DFT results

ZnWO4 in P2/c; HSEsol; isotropic shear modulus 59.2 GPa; isotropic Young's modulus 159 GPa; isotropic Poisson's ratio 0.343; elastic constant C11 254 GPa; elastic constant C12 118 GPa; elastic constant C13 132 GPa
orthorhombic calcium stannate; DFT (r2SCAN); isotropic shear modulus 88.8 GPa; isotropic Poisson's ratio 0.275; elastic constant C11 311 GPa; elastic constant C12 109 GPa; elastic constant C33 257 GPa; elastic constant C44 80.5 GPa; vs lab value: shear modulus 88 GPa (powder, ultrasonic interferometry)
magnesite (magnesium carbonate); r2SCAN+D3; isotropic shear modulus 73.8 GPa; isotropic Young's modulus 184 GPa; isotropic Poisson's ratio 0.245; elastic constant C11 275 GPa; elastic constant C12 77.4 GPa; elastic constant C13 62.9 GPa; vs lab value: shear modulus 68 GPa (magnesite), Young's modulus 169.7 GPa (magnesite), Poisson's ratio 0.251 (calcite type, 298 K, Hill average from measured single-crystal stiffnesses, ultrasonic pulse), C11 262 GPa (Brillouin scattering), C12 82.9 GPa (Brillouin spectroscopy), C13 58.8 GPa (ultrasonic)
TbIG (terbium iron garnet); PBE0; isotropic shear modulus 79.8 GPa; isotropic Young's modulus 207 GPa; isotropic Poisson's ratio 0.295; elastic constant C11 276 GPa; elastic constant C12 114 GPa; elastic constant C13 114 GPa
L12 Cu3Au in Pm-3m; LAK; isotropic shear modulus 42.7 GPa; isotropic Young's modulus 116 GPa; isotropic Poisson's ratio 0.356; elastic constant C11 165 GPa; elastic constant C12 118 GPa; elastic constant C13 118 GPa; vs lab value: C11 190.7 GPa (fcc, single crystal, ordered), C12 138.3 GPa (fcc, single crystal, ordered); Cu3Au (fcc, Fm-3m): Young's modulus 114.74 GPa (polycrystal)
orthorhombic yttrium orthoaluminate in Pnma; revPBE+D3; isotropic shear modulus 118 GPa; isotropic Young's modulus 296 GPa; isotropic Poisson's ratio 0.248; elastic constant C11 302 GPa; elastic constant C12 127 GPa; elastic constant C13 124 GPa
Ta₄AlC₃ MAX phase; revPBE+D3; isotropic shear modulus 166 GPa; isotropic Young's modulus 410 GPa; isotropic Poisson's ratio 0.235; elastic constant C11 492 GPa; elastic constant C12 138 GPa; elastic constant C13 152 GPa; vs lab value: shear modulus 132 GPa, Young's modulus 324 GPa, Poisson's ratio 0.23 (β)
kagome-staircase nickel orthovanadate; vdW-DF-cx; isotropic shear modulus 65.2 GPa; isotropic Young's modulus 170 GPa; isotropic Poisson's ratio 0.302; elastic constant C11 225 GPa; elastic constant C12 101 GPa; elastic constant C13 96.1 GPa
hcp scandium; rVV10; isotropic shear modulus 32.8 GPa; isotropic Young's modulus 82.6 GPa; isotropic Poisson's ratio 0.258; elastic constant C11 104 GPa; elastic constant C12 39.9 GPa; elastic constant C13 30.0 GPa; vs lab value: shear modulus 29.4 GPa (α, hcp, 300 K), Young's modulus 74.4 GPa (CRC handbook value), Poisson's ratio 0.279 (α), C11 99.3 GPa (single crystal), C12 39.7 GPa (295 K, measured values compiled by Hearmon), C13 29.4 GPa (295 K, measured values compiled by Hearmon)
A-type lanthanum oxide; revPBE+D3; isotropic shear modulus 41.4 GPa; isotropic Young's modulus 111 GPa; isotropic Poisson's ratio 0.341; elastic constant C11 203 GPa; elastic constant C12 122 GPa; elastic constant C13 80.6 GPa
tetragonal zircon bismuth vanadate in I4₁/amd; DFT (LDA); isotropic shear modulus 37.7 GPa; isotropic Young's modulus 103 GPa; isotropic Poisson's ratio 0.371; elastic constant C11 221 GPa; elastic constant C12 50.8 GPa; elastic constant C13 95.7 GPa
rock-salt AgCl in Fm-3m; MS2; isotropic shear modulus 7.14 GPa; isotropic Young's modulus 20.4 GPa; isotropic Poisson's ratio 0.431; elastic constant C11 67.3 GPa; elastic constant C12 40.1 GPa; elastic constant C13 40.1 GPa; vs lab value: shear modulus 8.1 GPa (rock salt, 300 K, Hill average of single-crystal constants, ultrasonic pulse), Young's modulus 20 GPa, Poisson's ratio 0.41 (cerargyrite), C11 58.6 GPa (295 K), C12 36.2 GPa (single crystal, 293 K, ultrasonic)
monoclinic lithium azide in C2/m; vdW-DF-cx; isotropic shear modulus 15.2 GPa; isotropic Young's modulus 39.9 GPa; isotropic Poisson's ratio 0.311; elastic constant C11 66.7 GPa; elastic constant C12 17.0 GPa; elastic constant C13 15.4 GPa
orthorhombic bismuth zinc oxyborate in Pba2; PBE0; isotropic shear modulus 49.9 GPa; isotropic Young's modulus 128 GPa; isotropic Poisson's ratio 0.279; elastic constant C11 168 GPa; elastic constant C12 56.8 GPa; elastic constant C13 65.7 GPa
wulfenite (PbMoO4) in I41/a; DFT (PBE); isotropic shear modulus 22.7 GPa; isotropic Young's modulus 60.9 GPa; isotropic Poisson's ratio 0.344; elastic constant C11 98.0 GPa; elastic constant C12 58.6 GPa; elastic constant C13 48.1 GPa; vs lab value: shear modulus 25 GPa (wulfenite, single crystal, 298 K, isotropic average), Young's modulus 66 GPa, Poisson's ratio 0.35, C11 109.2 GPa (experiment of Coquin 1971), C12 68 GPa (ultrasound velocities), C13 53 GPa (wulfenite, 298 K)
zinc-blende silicon carbide; DFT (PBEsol); isotropic shear modulus 187 GPa; isotropic Young's modulus 437 GPa; isotropic Poisson's ratio 0.171; elastic constant C11 390 GPa; elastic constant C12 138 GPa; elastic constant C13 138 GPa; vs lab value: shear modulus 168.3 GPa (β, cubic), Young's modulus 470 GPa (sphalerite), Poisson's ratio 0.16 (β, cubic, polycrystal, chemical vapor deposited), C11 390 GPa (cubic), C12 142 GPa (β, single crystal, 298 K)
zinc-blende ZnS in F-43m; r2SCAN+D3; isotropic shear modulus 35.8 GPa; isotropic Young's modulus 93.7 GPa; isotropic Poisson's ratio 0.308; elastic constant C11 110 GPa; elastic constant C12 67.2 GPa; elastic constant C13 67.2 GPa; vs lab value: shear modulus 31.8 GPa (β, polycrystal), Young's modulus 74.5 GPa (Cleartran), Poisson's ratio 0.29 (sphalerite, CVD material), C11 102 GPa (cubic), C12 64.6 GPa (cubic)
B27 iron monoboride; rev-vdW-DF2; isotropic shear modulus 139 GPa; isotropic Young's modulus 360 GPa; isotropic Poisson's ratio 0.298; elastic constant C11 380 GPa; elastic constant C12 258 GPa; elastic constant C13 195 GPa; vs lab value: Young's modulus 343 GPa (298 K), Poisson's ratio 0.15
hexagonal SrIn₂As₂ in P6₃/mmc; r2SCANh; isotropic shear modulus 34.3 GPa; isotropic Young's modulus 84.2 GPa; isotropic Poisson's ratio 0.229; elastic constant C11 99.5 GPa; elastic constant C12 27.7 GPa; elastic constant C13 28.3 GPa
PtAs2 in Pa-3; r2SCAN+rVV10; isotropic shear modulus 101 GPa; isotropic Young's modulus 251 GPa; isotropic Poisson's ratio 0.236; elastic constant C11 342 GPa; elastic constant C12 66.6 GPa; elastic constant C13 66.6 GPa
carobbiite (potassium fluoride); DFT (r2SCAN); isotropic shear modulus 18.2 GPa; isotropic Young's modulus 46.5 GPa; isotropic Poisson's ratio 0.281; elastic constant C11 77.4 GPa; elastic constant C12 14.4 GPa; elastic constant C13 14.4 GPa; vs lab value: shear modulus 16.7 GPa (rock salt, 295 K, Hill average of single-crystal constants, ultrasonic pulse), Young's modulus 41 GPa, Poisson's ratio 0.275 (isotropic average of measured elastic constants), C11 64.9 GPa (single crystal, 300 K), C12 14.9 GPa (rock salt, single crystal)
rock-salt rubidium chloride in Fm3̄m; r2SCAN+D3; isotropic shear modulus 8.62 GPa; isotropic Young's modulus 22.3 GPa; isotropic Poisson's ratio 0.294; elastic constant C11 44.8 GPa; elastic constant C12 4.6 GPa; elastic constant C13 4.6 GPa; vs lab value: shear modulus 7.5 GPa (cubic, polycrystal, 293 K), Young's modulus 19 GPa (polycrystal, 298 K), Poisson's ratio 0.295 (rock salt, 298 K, Hill average of single-crystal elastic constants, ultrasonic pulse), C11 36.3 GPa (295 K), C12 6.2 GPa (single crystal, 300 K)
cubic Co₃Al₂Si₃O₁₂ in Ia3̄d; revPBE; isotropic shear modulus 70.2 GPa; isotropic Young's modulus 179 GPa; isotropic Poisson's ratio 0.275; elastic constant C11 228 GPa; elastic constant C12 84.6 GPa; elastic constant C13 84.6 GPa
sodium chloride; DFT (LDA); isotropic shear modulus 17.9 GPa; isotropic Young's modulus 45.3 GPa; isotropic Poisson's ratio 0.266; elastic constant C11 70.5 GPa; elastic constant C12 13.1 GPa; elastic constant C13 13.1 GPa; vs lab value: shear modulus 15 GPa (cubic, polycrystal, 293 K), Young's modulus 39.98 GPa (single crystal), Poisson's ratio 0.255 (isotropic average of measured elastic constants), C11 48.6 GPa (NaCl type, single crystal), C12 12.4 GPa (cubic, single crystal)
B20 cobalt monosilicide; vdW-DF2; isotropic shear modulus 87.2 GPa; isotropic Young's modulus 223 GPa; isotropic Poisson's ratio 0.275; elastic constant C11 266 GPa; elastic constant C12 115 GPa; elastic constant C13 115 GPa; vs lab value: C11 354.3 GPa (single crystal, 6.5 K, sound velocities), C12 131.3 GPa (single crystal, 300 K)
monoclinic lead chromate in P2₁/c; r2SCAN0; isotropic shear modulus 21.7 GPa; isotropic Young's modulus 56.2 GPa; isotropic Poisson's ratio 0.295; elastic constant C11 106 GPa; elastic constant C12 20.1 GPa; elastic constant C13 27.3 GPa
Cs2W3O9(TeO3) in P63; DFT (LDA); isotropic shear modulus 34.3 GPa; isotropic Young's modulus 88.2 GPa; isotropic Poisson's ratio 0.287; elastic constant C11 183 GPa; elastic constant C12 68.1 GPa; elastic constant C13 37.4 GPa
B1 lithium bromide; hybrid DFT (HSE06); isotropic shear modulus 17.1 GPa; isotropic Young's modulus 42.3 GPa; isotropic Poisson's ratio 0.235; elastic constant C11 44.0 GPa; elastic constant C12 17.9 GPa; elastic constant C13 17.9 GPa; vs lab value: shear modulus 14.7 GPa (rock salt, 300 K, Hill average of single-crystal elastic constants, ultrasonic pulse), Young's modulus 37.67 GPa (NaCl structure, polycrystal, 298 K, Voigt-Reuss-Hill average of single-crystal constants, from single-crystal elastic constants), Poisson's ratio 0.255 (NaCl structure, polycrystal, 298 K, Voigt-Reuss-Hill average of single-crystal constants, from single-crystal elastic constants), C11 39.4 GPa (300 K), C12 18.7 GPa (300 K)
Na2Mg(CO3)2 in R-3; r2SCAN+D3; isotropic shear modulus 43.2 GPa; isotropic Young's modulus 110 GPa; isotropic Poisson's ratio 0.273; elastic constant C11 193 GPa; elastic constant C12 51.3 GPa; elastic constant C13 38.0 GPa
hexagonal lutetium manganite in P6₃cm; revPBE; isotropic shear modulus 71.0 GPa; isotropic Young's modulus 184 GPa; isotropic Poisson's ratio 0.294; elastic constant C11 206 GPa; elastic constant C12 98.9 GPa; elastic constant C13 113 GPa
InNbO4 in P2/c; HSE06+D3; isotropic shear modulus 72.4 GPa; isotropic Young's modulus 193 GPa; isotropic Poisson's ratio 0.332; elastic constant C11 286 GPa; elastic constant C12 161 GPa; elastic constant C13 164 GPa
A15 niobium-tin; BEEF-vdW; isotropic shear modulus 32.0 GPa; isotropic Young's modulus 90.1 GPa; isotropic Poisson's ratio 0.408; elastic constant C11 219 GPa; elastic constant C12 135 GPa; elastic constant C13 135 GPa; vs lab value: Young's modulus 130 GPa (A15, polycrystal, 300 K, reacted layer, about 1-2 at.% Cu, slightly Sn-poor, vibrating reed), C11 253.8 GPa (single crystal, 300 K, 24.5 at.% Sn, ultrasonic), C12 112.4 GPa (single crystal, 300 K, 24.5 at.% Sn, ultrasonic)